Simulation summary

Crystal	Space group	System	experimental value	Functional	Remark	Result
platinum disulfide	-	ultrathin sheet	-	HSE06@PBE	-	computed VBM–CBM gap 2.68 eV
rhombohedral MgO₂Zn	R3̄m	+1.5% uniaxial strain along [11-20]	-	r2SCAN	without LO-TO splitting	highest Γ-point phonon frequency 630 1/cm
monoclinic Mo₂S₃Se	C2/m	+1.6% biaxial strain in the (100) plane, other dimensions held	-	LDA	doubtful	electron band mass 0.65 m₀
hexagonal titanium dioxide	P6₂22	+1% biaxial strain in the (10-10) plane	unstrained TiO2 (P42/mnm): volume 10.38 Å³/atom (diffraction)	PET-OMat-S (machine-learned potential)	-	mean atomic volume 20.4 Å^3/atom
orthorhombic AgCl₃Li₂	Immm	+2.4% biaxial strain in the (100) plane, other dimensions held	-	PW91	-	electron band mass 0.44 m₀
rhombohedral Al₄P₃	R3̄m	-	-	LDA	doubtful	DOS within ~0.2 eV of EF 0.221 states/eV per atom
rhombohedral O₆PbSnSrTi	R3m	-	-	GLLB-SC	-	computed VBM–CBM gap 5.03 eV
monoclinic N₄Si₂Zr	Pm	-2.4% uniaxial strain along [010]	-	PBE	-	mean atomic volume 12.2 Å^3/atom
tetragonal SeSn₂Te	P4/mmm	-	-	r2SCAN+rVV10	-	mean atomic volume 29.3 Å^3/atom
LuGaO3	Cm	-	-	PBE+D4	-	mean atomic volume 16.0 Å^3/atom
orthorhombic CoFeNiPd	Pmmm	-	Fe0.25Co0.25Ni0.25Pd0.25 (alloy, Fm-3m): saturation moment per atom 1.478 μB (magnetization isotherm at 50 K)	LDA (VWN)	-	net magnetization 1.37 μ_B/atom
rhombohedral In₂Zn₃	R3̄m	-	-	PBE	-	mean atomic volume 21.6 Å^3/atom
In3GaSe4	I422	+1.2% biaxial strain in the (110) plane	-	PBE	-	mean atomic volume 28.6 Å^3/atom
tetragonal manganese dioxide	P4₂nm	+3% biaxial strain in the (001) plane	-	r2SCAN	-	net magnetization 0.00 μ_B/atom
trigonal C₄Mo₃Si₂Ti₃	P3̄m1	-	-	SevenNet-l3i5 (machine-learned potential)	-	bulk modulus B 195 GPa
rhombohedral LiNbO₆RbTa	R3	on the lattice of KLiTaNbO6	-	MACE-MPA-0 (machine-learned potential)	doubtful	GH 34.67 GPa; Young's modulus (Voigt–Reuss–Hill average) 95.70 GPa; Hill-averaged Poisson ratio 0.380